DFT results

crystal  space group  system  experimental value  method  remark  result
Y$_{3}$P$_{2}$Bi  P$\bar{3}$m1  external pressure of 4 GPa  -  DFT-HSE06  -  average DOS within approximately ±0.4 eV of the Fermi level 0.176 states/eV per atom
ordered MnGa$_{0.25}$Al$_{0.75}$  Pmmm  FM spin arrangement  -  DFT (LDA)  -  average DOS within approximately ±0.4 eV of the Fermi level 0.656 states/eV per atom; electron spin polarization in an energy window around E$_{F}$ -27.47 %; largest single-site spin moment (m$_{max}$) 2.341 Bohr magnetons
Mg$_{3}$Pb$_{4}$S$_{7}$  R$\bar{3}$m  external pressure of 6 GPa  -  DFT-PBEsol  -  average DOS within approximately ±0.4 eV of the Fermi level 0.068 states/eV per atom
HfMoSn$_{2}$S$_{8}$  C2/m  -  -  DFT-r2SCAN  -  average DOS within approximately ±0.4 eV of the Fermi level 0.434 states/eV per atom
TaV3O8  R-3  -  -  TM  -  average DOS within approximately ±0.4 eV of the Fermi level 0.422 states/eV per atom; electron spin polarization in an energy window around E$_{F}$ 99.09 %; largest single-site spin moment (m$_{max}$) 1.346 Bohr magnetons
Y8P4TeSe3  Imm2  at 2 GPa  -  DFT-r2SCAN  -  average DOS within approximately ±0.4 eV of the Fermi level 0.349 states/eV per atom
V5Re6Si  Cmmm  on the lattice of V5Mn6Si  -  DFT-PBEsol  -  average DOS within approximately ±0.4 eV of the Fermi level 0.454 states/eV per atom
UAu$_{2}$Si$_{2}$  I4/mmm  -  ordered moment = 0.9 μB (for U, give or take 0.1, in an up-up-down pattern of equal moments, at 2 K, by neutron diffraction and magnetisation, on a single crystal)  DFT-PBEsol  -  average DOS within approximately ±0.4 eV of the Fermi level 1.432 states/eV per atom; largest single-site spin moment (m$_{max}$) 2.315 Bohr magnetons
Pd$_{5}$AuIn$_{3}$  P6$_{3}$/mcm  external pressure of 2.5 GPa  -  DFT-HSE06  -  average DOS within approximately ±0.4 eV of the Fermi level 0.292 states/eV per atom
Ba$_{2}$Ru$_{3}$O$_{8}$  C2/m  (001)-plane biaxial strain: -3.6%  -  DFT-PBEsol  -  average DOS within approximately ±0.4 eV of the Fermi level 0.625 states/eV per atom; strain energy per atom 11.24 meV atom⁻¹; average in-plane stress (tensile positive) -2.857 GPa
Rh$_{4}$Au$_{2}$Ni$_{5}$  P$\bar{1}$  -  -  DFT-PBEsol  -  average DOS within approximately ±0.4 eV of the Fermi level 1.597 states/eV per atom; electron spin polarization in an energy window around E$_{F}$ -18.89 %; largest single-site spin moment (m$_{max}$) 0.520 Bohr magnetons
Y6As2Sb3Bi  C2/m  -  -  BEEF-vdW  -  average DOS within approximately ±0.4 eV of the Fermi level 0.151 states/eV per atom
La$_{2}$Fe$_{17}$  R$\bar{3}$m  (0001)-plane biaxial strain: -2%  -  DFT-r2SCAN  -  average DOS within approximately ±0.4 eV of the Fermi level 0.665 states/eV per atom; electron spin polarization in an energy window around E$_{F}$ -53.06 %; largest single-site spin moment (m$_{max}$) 2.711 Bohr magnetons
FeGa2S4  P-3m1  spins alternating (10-10) planes  -  DFT (LDA)  -  average DOS within approximately ±0.4 eV of the Fermi level 0.553 states/eV per atom; largest single-site spin moment (m$_{max}$) 2.927 Bohr magnetons
NbCo$_{3}$Ge$_{2}$  P6$_{3}$/mmc  -  -  DFT-PBEsol  -  average DOS within approximately ±0.4 eV of the Fermi level 0.722 states/eV per atom; electron spin polarization in an energy window around E$_{F}$ 3.61 %; largest single-site spin moment (m$_{max}$) 0.078 Bohr magnetons
Nb$_{5}$B$_{6}$  Cmmm  -  -  DFT (LDA)  -  average DOS within approximately ±0.4 eV of the Fermi level 0.290 states/eV per atom
HfZrTi2Ni4Si4  Cm  +1.6% uniaxial strain along [100]  -  v2-sregTM  -  average DOS within approximately ±0.4 eV of the Fermi level 0.636 states/eV per atom
Bi$_{2}$SbSe$_{4}$  Imma  at the lattice parameters of Bi$_{2}$SbTe$_{4}$  -  r²SCAN+SOC  -  average DOS within approximately ±0.4 eV of the Fermi level 0.380 states/eV per atom
NbWS$_{2}$Se$_{2}$  Pm  (001)-plane biaxial strain: +0.8%  -  rev-vdW-DF2  -  average DOS within approximately ±0.4 eV of the Fermi level 0.395 states/eV per atom; strain energy per atom 1.614 meV atom⁻¹; average in-plane stress (tensile positive) 1.768 GPa
La$_{5}$Cd$_{2}$Sn  I4/mcm  -  -  DFT-r2SCAN  -  average DOS within approximately ±0.4 eV of the Fermi level 1.166 states/eV per atom
PuTl3  Pm-3m  +4.5% biaxial strain in the (111) plane  -  LDA (VWN)  -  average DOS within approximately ±0.4 eV of the Fermi level 1.969 states/eV per atom; largest single-site spin moment (m$_{max}$) 5.274 Bohr magnetons
CrAl$_{2}$  Pnma  AFM, alternating (010) planes  -  LAK  -  average DOS within approximately ±0.4 eV of the Fermi level 0.425 states/eV per atom; largest single-site spin moment (m$_{max}$) 3.223 Bohr magnetons
Sn$_{2}$WMoSe$_{8}$  P3m1  +2.25% shear deformation between [0001] and [1$\bar{1}$00]  -  DFT-HSE06  -  average DOS within approximately ±0.4 eV of the Fermi level 0.154 states/eV per atom
Cr$_{8}$Co$_{6}$PdPt  P2/m  -  -  DFT-PBEsol  -  average DOS within approximately ±0.4 eV of the Fermi level 1.079 states/eV per atom; electron spin polarization in an energy window around E$_{F}$ 41.10 %; G$_{VRH}$ 102.4 GPa; polycrystalline Young's modulus (Hill) 265.9 GPa; largest single-site spin moment (m$_{max}$) 2.116 Bohr magnetons; Poisson's ratio from the Hill-averaged bulk and shear moduli 0.298
Ir$_{3}$Rh$_{3}$Pt$_{2}$Al$_{8}$  Fmm2  Fmm2 ordering, 57% unlike pairs  -  DFT-r2SCAN  -  average DOS within approximately ±0.4 eV of the Fermi level 0.257 states/eV per atom
HfZrGa2  C2  -3% biaxial strain in the (100) plane  -  DFT-r2SCAN  -  average DOS within approximately ±0.4 eV of the Fermi level 0.528 states/eV per atom; strain energy per atom 31.12 meV atom⁻¹; average in-plane stress (tensile positive) -8.849 GPa
CuPd$_{3}$Au$_{2}$Sn$_{8}$  Pm  -  -  AM05  -  average DOS within approximately ±0.4 eV of the Fermi level 0.355 states/eV per atom
MnGa$_{2}$SbO$_{8}$  Cmmm  -  -  r²SCAN+rVV10  -  average DOS within approximately ±0.4 eV of the Fermi level 0.264 states/eV per atom; electron spin polarization in an energy window around E$_{F}$ 73.71 %; largest single-site spin moment (m$_{max}$) 2.430 Bohr magnetons
Ga9Mn3Y  C2/m  +3% uniaxial deformation along [001]  -  DFT-r2SCAN  -  average DOS within approximately ±0.4 eV of the Fermi level 0.441 states/eV per atom; electron spin polarization in an energy window around E$_{F}$ -28.33 %; largest single-site spin moment (m$_{max}$) 3.323 Bohr magnetons
In$_{7}$Pb$_{5}$  Pmm2  (001)-plane biaxial strain: +0.75%  -  DFT-HSE06  -  average DOS within approximately ±0.4 eV of the Fermi level 0.423 states/eV per atom; average in-plane stress (tensile positive) 0.345 GPa
CoPt4Fe3  I4/mmm  -  -  PBEsol+SOC  not the ground state; doubtful: the run may have ended in a false, metastable or unconverged electronic or spin state  average DOS within approximately ±0.4 eV of the Fermi level 1.151 states/eV per atom; largest single-site spin moment (m$_{max}$) 2.936 Bohr magnetons; maximum magnitude of the site-projected orbital moment 0.078 Bohr magnetons
CoPt$_{3}$  Pm$\bar{3}$m  ++−− spin pattern  CoPt3 (Cu3Au type, Pm-3m): ordered moment = 1.64 μB (for Co, atomically ordered)  AM05  -  average DOS within approximately ±0.4 eV of the Fermi level 1.529 states/eV per atom; largest single-site spin moment (m$_{max}$) 1.923 Bohr magnetons; total energy relative to the calculation initialised with parallel magnetic moments 63.16 meV per Co atom